| crystal | symmetry | system | method | remark | result | measured |
|---|---|---|---|---|---|---|
| Hf1 Ni4 | I4/m | lattice parameters set to TaNi$_{4}$ values | rev-vdW-DF2 | - | density of states within about 0.2 eV of the Fermi level 1.025 states/eV per atom | - |
| Cs3SbTe3 | R3m | - | HSE06 | - | formation energy -0.89 eV per atom | - |
| Ta3Zr3CN2 | P3m1 | on the lattice of Ta3Nb3CN2 | PBEsol | - | density of states within about 0.2 eV of the Fermi level 0.542 states/eV per atom | - |
| Pd1 Sn1 | Pnma | - | PBEsol+DMFT | - | largest lasting moment of a d shell in the paramagnet 0.000 μB; largest instantaneous moment of a d shell 0.708 μB; mass enhancement of the quasiparticles 1.010 | - |
| C1 Si5 Y8 | I$\bar{4}$ | (001) biaxial strain, ε = -1.2% | HSEsol | - | calculated band gap 0.00 eV | - |
| chalcopyrite MgSiAs2 | I-42d | - | WC | - | calculated band gap 1.12 eV | band gap = 1.83 eV |
| Rb2AlH5 | P4/mmm | on the lattice of Cs2AlH5 | HLE16 | - | calculated band gap 3.38 eV | - |
| Cd1 Hg1 S1 Te1 | Pmm2 | +1.6% biaxial strain in (001), no Poisson relaxation | r2SCAN+rVV10 | doubtful: the gap is so narrow that the bands may be crossed or inverted | calculated smallest direct gap 0.049 eV | - |
| Ga1 In4 P2 Sb3 | R3m | - | r2SCAN+D3(BJ)+SOC | doubtful: it includes the strain energy of another functional's geometry | formation energy -0.22 eV per atom | - |
| In2Ga2PAs3 | P3m1 | +3.6% uniaxial strain along [0001] | PET-OMAD-S (machine-learned potential) | - | lowest optical phonon at the zone centre (negative if imaginary) 36.56 cm⁻¹ | - |
| Si6 Ti2 V1 | C222 | - | PBEsol+DMFT | - | largest lasting moment of a d shell in the paramagnet 0.107 μB; largest instantaneous moment of a d shell 1.844 μB; mass enhancement of the quasiparticles 1.125 | - |
| Al2 Ga1 In1 N2 Sb2 | Pm | - | PET-OMAD-S (machine-learned potential) | - | formation energy -0.25 eV per atom | - |
| Cl4 La1 Se4 Th1 | C2 | - | r2SCAN+D3(BJ) | - | volume 29.5 Å³ per atom | - |
| scandium monogermanide | Cmcm | +1.5% shear deformation between [001] and [100] | r2SCAN+SOC | - | density of states within about 0.2 eV of the Fermi level 0.471 states/eV per atom; mean Fermi velocity 4.754 10⁵ m/s; energy relative to the unstrained cell 1.388 meV/atom; shear stress 1.560 GPa | - |
| Au1 Cu2 Zn3 | P4/mmm | lattice parameters set to Pt$_{2}$AuZn$_{3}$ values | rSCAN | - | density of states within about 0.2 eV of the Fermi level 0.255 states/eV per atom | - |
| Ge2 O8 Si1 Sn1 | P2/m | - | MACE-MPA-0 (machine-learned potential) | - | bulk modulus 212 GPa | - |
| Mg1 Se3 Te1 Zn3 | P3m1 | (11$\bar{2}$0) biaxial strain, ε = +0.5% | PBEsol | - | volume 24.8 Å³ per atom | - |
| yttrium sulfide | R$\bar{3}$ | - | PBEsol | - | lowest optical phonon at the zone centre (negative if imaginary) 88.60 cm⁻¹; mean electronic relative permittivity 5.988; long-wavelength refractive index (mean over directions) 2.447; birefringence (extraordinary less ordinary index) -0.136 | Y2S3 (P21/m): refractive index = 2.61 (at 589 nm) |
| MgCaNi2P2 | P-3m1 | - | WC | - | density of states within about 0.2 eV of the Fermi level 0.458 states/eV per atom | - |
| ScAgTe2 | P-421m | - | r2SCAN | - | formation energy -0.93 eV per atom | - |
| Mg1 Sc2 Ti1 | P4/mmm | - | PBEsol | - | bulk modulus 61 GPa | - |
| Ag1 Ga3 Sc2 | Pmm2 | at a pressure of 8 GPa | r2SCAN | doubtful: two programs disagree under PBEsol | shortest distance from Ga to its first shell of neighbours 2.461 Å; longest distance from Ga to its first shell of neighbours 2.507 Å | - |
| Cu1 Na2 O2 Rb1 | I4mm | - | PBEsol | - | bulk modulus 37 GPa | - |
| silver aluminum sulfide | P$\bar{4}$m2 | at a pressure of 1.5 GPa | PBEsol | without LO-TO splitting | highest zone-center phonon 466 cm⁻¹ | - |
| TiSnSe2Te2 | C2/m | - | PBEsol | - | bulk modulus 34 GPa | - |
| Cs1 Ga1 Mg2 Se4 | I$\bar{4}$2m | - | PET-OMAD-S (machine-learned potential) | - | formation energy -0.96 eV per atom | - |
| Co1 Ru2 | P6$_{3}$/mmc | - | PBEsol | - | magnetic moment 0.38 μB per atom | - |
| Au1 Cu1 Rb2 Se2 | C2/m | - | HSE06 | - | calculated smallest direct gap 2.427 eV | - |
| Ca1 Sc1 Se2 | P4/mmm | - | r2SCAN | - | formation energy -1.99 eV per atom | - |
| Al4 Co6 Nb1 Ta1 | I4/mmm | (001) biaxial strain, ε = -2.25% | r2SCAN | - | lattice constant a 3.849 Å; lattice constant c 19.12 Å; density 8.622 g/cm³; mean distance to the nearest neighbour 2.459 Å; shortest distance from Ta to its first shell of neighbours 2.661 Å; longest distance from Ta to its first shell of neighbours 2.721 Å | - |
| Al2 Cu2 S1 Se1 Te2 | C2 | - | LDA | - | calculated smallest direct gap 0.709 eV | - |
| wurtzite aluminum phosphide | P6$_{3}$mc | (0001) biaxial strain, ε = +0.8% | r2SCAN50 | - | calculated band gap 4.86 eV | unstrained AlP (phase not stated): band gap = 2.5 eV (at 0 or 4 K) |